crystal, symmetry, case, method, remark, result, measured
trigonal GaBN₂, P3m1, (0001) in-plane biaxial strain of -1%, DSH, -, calculated VBM–CBM gap 5.17 eV, -
orthorhombic Ti₂Sb₂TeSe, Imm2, external pressure of 1 GPa, r2SCAN meta-GGA, -, length of lattice vector a 3.685 angstrom; unit-cell parameter b 5.637 angstrom; unit-cell parameter c 12.75 angstrom; calculated density 6.846 g/cc; mean nearest-neighbour (NN) spacing 2.728 angstrom; shortest Te–neighbor distance in the first coordination shell 2.762 angstrom, -
rhombohedral BiOF, R-3m, -, SevenNet-0 (machine-learned potential), -, "elastic constant C44 19.73 GPa; Poisson's ratio (Hill) 0.295; speed of sound (longitudinal, polycrystalline) 3.240 km/s; shear sound speed (polycrystalline) 1.746 km/s; Debye characteristic temperature from elastic data 231.1 K", -
NbWTi2O8, C222, -, MACE-MPA-0 (machine-learned potential), doubtful: it relaxed to a cell whose proportions differ from the given one's by over 8%; without LO-TO splitting, highest Γ-point phonon frequency 608 cm^-1, -
Mg2Pt2Ga, Immm, -, r2SCAN meta-GGA, -, DOS near EF (about ±0.2 eV) 0.292 states/eV per atom, -
triclinic C₆Al₂Cl₁₀N₂S₄, P-1, external pressure of 1 GPa, MACE-MPA-0+D3(BJ) (machine-learned potential), doubtful: it relaxed to a cell whose proportions differ from the given one's by over 8%, volume 21.0 Å³ per atom, "C6Al2Cl10N2S4 (P-1) at ambient pressure: volume 22.63 Å³/atom (293 K, diffraction)"
trigonal Hg₃ZnS₂Se₂, P3m1, -, r2SCAN meta-GGA, doubtful, unit-cell parameter c 13.92 angstrom, -
triclinic MgAs₄O₈, P-1, -, MACE-MPA-0 (machine-learned potential), doubtful: a label or description may not fit the structure that was computed, volume 15.2 Å³ per atom, -